- reactant complex of the gas-phase oxidative addition Ir(acac)(CO) + HCl → IrH(acac)Cl(CO), singlet; acac: acetylacetonate: PBE0-D3(BJ)//ωB97X-D3(BJ) (remark: not checked against measurements) 298 K enthalpy referenced to the isolated reactants -101.7 kJ mol⁻¹
- amorphous InGaZnO4, Zn atom (bonded to 5 O; to 4 O without the defect; 3.84 Å from the defect) at an O vacancy holding one H (charge +1; as H on metal; the missing O was bonded to 1 In, 1 Ga and 2 Zn; nearest metals Ga at 1.9 Å, In at 2.3 Å, Zn at 2.6 Å, Zn at 3.1 Å and In at 3.6 Å): r²SCAN (remark: not checked against measurements; a learned potential made the glass; includes a lasting rearrangement of the glass; without the cell's charged background, about 0.2 eV higher per unit of positive charge; with the core hole its sign may differ) initial-state Zn 1s binding energy relative to the average for zinc in the defect-free film -0.42 eV, Zn 1s binding energy shift in the initial-state approximation, relative to the same atom without the defect -0.09 eV
- CH3O-covered Cu(111), simulation cell of 0.9 nm² in the surface plane: rev-vdW-DF2 (remark: the surface itself rearranges; at best metastable in rev-vdW-DF2; a forced packing, past saturation) adlayer formation energy per adsorbate at 11.1 nm⁻², from CH4(g), H2O(g) and H2(g) 1.62 eV
- polar orthorhombic (Pca21) ZrO2 with Ta on 3.12% of the cation sites and N on 1.56% of the anion sites, stress-free, one quasi-random Zr31TaO63N cell, uniform polarization reversal through the tetragonal structure: PBEsol (remark: not checked against measurements) ferroelectric switching barrier 42.1 meV per formula unit, energy of the polarization-reversed state with respect to the starting state, for a fixed dopant arrangement 0.2 meV per formula unit, spontaneous polarization Ps (half the switched charge along c) 54.4 μC/cm²
- 2H-WS2 [P63/mmc], C on S's site: r2SCAN+rVV10 with HSE06 band edges (remark: a further charge may be stable) highest stable charge state 0.00 e, lower limit of the stable charge states -1 e
- AlV2C [P6_3/mmc]: PBEsol on rescaled r2SCAN geometries formation energy -0.58 eV/atom; vs experiment: formation enthalpy -188 kJ/mol (give or take 0.037, at 298 K, from a reaction's equilibrium temperature)
- single Ni atom on free-standing graphene with a divacancy co-doped by N and O alternating over its 4 rim sites: rev-vdW-DF2 on r2SCAN+rVV10 geometries (remark: the same calculation in r2SCAN+rVV10 missed its lab check) binding energy at the most stable site, relative to the free atom (positive = bound) 4.09 eV, energy of the lowest-energy site referenced to the adatom on the pristine sheet -2.58 eV
- Mo(NH2)Cl3* + H* → Mo(NH2)Cl2* + HCl* on the Mo/N-terminated β-Mo2N(001) surface: r2SCAN+rVV10//rev-vdW-DF2 (remark: this method puts whole depositions too far uphill; may include the slab's own magnetism) surface reaction energy ΔE, each adsorbate in its own cell 2.47 eV